Simulation summary

- Ni4Fe8P5 (space group I4/m, No. 87): PBE average volume per atom 11.0 A^3/atom
- trigonal Te, +3.6% biaxial strain in the (0001) plane: PBE+D3(BJ) average volume per atom 33.5 A^3/atom [measured: unstrained Te (P3121): volume 33.99 Å³/atom (diffraction)]
- CaMn2Sb2 (space group P-3m1): PBE maximum spin magnetic moment on a single atom 3.585 μB [measured: ordered moment 2.8 μB (trigonal CaAl2Si2-type, for Mn, neutron diffraction)]
- Pd2PtHfGe2 (space group P2/m, No. 10), +2.4% shear strain between [100] and [010]: rev-vdW-DF2 electronic DOS in a window of about ±0.4 eV centered on the Fermi energy 0.558 states/eV per atom
- hexagonal Laves phase Fe2Hf: PBEsol electronic DOS in a window of about ±0.4 eV centered on the Fermi energy 0.918 states/eV per atom, spin polarization near the Fermi level -6.31 %, maximum spin magnetic moment on a single atom 1.738 μB
- Pb2KBr5 (space group I4/mcm, No. 140): SCAN (remark: doubtful) CBM effective mass 0.49 mₑ
- ordered BaZr0.5Hf0.5O3 (space group P4/mmm, No. 123): revTPSS (remark: doubtful: it includes the strain energy of another functional's geometry) formation energy from the elements -3.37 eV/atom
- NiMo2RbO7 (space group P2/c, No. 13): PBE+U average volume per atom 14.3 A^3/atom
- Ga3As2Sb (space group I-4m2): MS2 formation energy from the elements -0.24 eV/atom
- Ga3AlN2P2 (space group Cmm2), +1.2% biaxial strain in the (001) plane: HSE06+D3(BJ) theoretical E_g 0.49 eV
- ordered Sn0.25Ge0.75S0.25Se0.75 (space group Pm, No. 6), +3% uniaxial strain along [001]: GLLB-SC CBM effective mass 0.27 mₑ
- ordered PbZr0.5Ti0.5O3 (space group P4mm, No. 99), +2.4% biaxial strain in the (001) plane: PET-OMat-S (machine-learned potential) strain energy per atom 5.093 meV per atom, ⟨σ_∥⟩ (tension positive) 2.815 GPa
- Li3PS4 (space group I-42m, No. 121), -1% uniaxial strain along [110]: HSE06@PBE theoretical direct band gap 4.013 eV
- ordered In0.5Ga0.5As0.5Sb0.5 (space group Pmm2, No. 25), -1.5% biaxial strain in the (010) plane: PBEsol strain energy per atom 4.358 meV per atom, ⟨σ_∥⟩ (tension positive) -1.606 GPa
- Os (space group P63/mmc), +1% uniaxial strain along [11-20]: PET-OMat-S (machine-learned potential) lowest zone-center optical phonon frequency (negative if imaginary) 158.7 cm⁻¹
- ordered Hf0.75Zr0.25O2 (space group Amm2, No. 38), +0.75% biaxial strain in the (001) plane: PBE maximum first-shell bond length around hafnium 2.073 Å, relative change in the (001) interplanar spacing -0.292 %
- SiC (space group P3m1, No. 156), +1.5% biaxial strain in the (0001) plane: PBE (remark: without LO-TO splitting) highest phonon wavenumber at q = 0 (without LO–TO splitting) 895 cm⁻¹ [measured: unstrained SiC (3-layer polytype, F-43m): highest zone-centre phonon 795 cm⁻¹ (Raman)]
- alpha-cristobalite SiO2 (space group P4_12_12, No. 92): PBE0@PBE theoretical E_g 8.17 eV [measured: SiO2 (phase not stated): band gap 9.0 eV (300 K)]
- HfTaCN (space group P3m1, No. 156): PBEsol (remark: without LO-TO splitting) highest phonon wavenumber at q = 0 (without LO–TO splitting) 660 cm⁻¹
- VZrHfSe6, sheet, +2% biaxial strain in its plane: PBEsol theoretical E_g 0.00 eV
- MgCdHg3S5 (space group Imm2): PET-OMat-S (machine-learned potential) average volume per atom 26.0 A^3/atom
- MoTiSr3O7 (space group I4mm, No. 107): PBE electronic DOS in a window of about ±0.4 eV centered on the Fermi energy 0.233 states/eV per atom
- B1 ZnTe: PBE+D3(BJ) average volume per atom 22.8 A^3/atom [measured: ZnTe (F-43m): volume 28.22 Å³/atom (diffraction)]
- HgCuNa (space group P-6m2, No. 187): PBE modulus of rigidity (Hill average) 12.09 GPa, isotropic Young's modulus in the Voigt–Reuss–Hill (VRH) scheme 31.66 GPa, C11 70.91 GPa, C12 41.95 GPa, C13 20.99 GPa, C33 18.96 GPa
- CuCoAl2 (space group P4/mmm, No. 123), on the lattice of Ti2CoCu: PBE electronic DOS in a window of about ±0.2 eV centered on the Fermi energy 0.347 states/eV per atom, mean magnitude of the group velocity on the Fermi surface 6.094 10⁵ m/s, spin polarization near the Fermi level 2.92 %, maximum spin magnetic moment on a single atom 0.578 μB
- rock salt AlAs: GFN1-xTB (tight binding) average volume per atom 16.6 A^3/atom [measured: AlAs (F-43m): volume 22.67 Å³/atom (diffraction)]
- CdNiBa2C6 (space group Fm-3m, No. 225): MACE-MPA-0 (machine-learned potential) lowest zone-center optical phonon frequency (negative if imaginary) -224.7 cm⁻¹
- monoclinic WZnO4, -2% biaxial strain in the (100) plane: PBE unit-cell parameter a 4.830 Å, lattice constant b 5.702 Å, length of lattice vector c 4.879 Å, ρ 7.743 g cm⁻³, mean distance to the closest neighbouring atom 1.887 Å, min. W–1NN distance 1.811 Å [measured: WZnO4 (monoclinic wolframite, P2/c): a = 4.684, b = 5.71, c = 4.922 Å (powder, diffraction, on the paper's own axes); unstrained WZnO4 (P2/c): density 7.87 g/cm³]
- GaS, sheet, +1.6% uniaxial strain in its plane, at right angles to a shortest lattice vector: r2SCAN strain energy per atom 1.729 meV per atom, uniaxial stress (tension positive) 1.384 N/m
- BaPbTi2O6 (space group Pm), -1% biaxial strain in the (001) plane: PBE CBM effective mass 0.74 mₑ
- ordered In0.75Ga0.25Se (space group I-42m, No. 121), +1.5% uniaxial strain along [001]: PBEsol strain energy per atom 1.202 meV per atom, axial stress under uniaxial loading (tensile positive) 1.033 GPa
- ordered Ba0.5Ca0.5FCl (space group P4mm, No. 99), +1.6% uniaxial strain along [001], other dimensions held: HSE06@PBE theoretical E_g 6.50 eV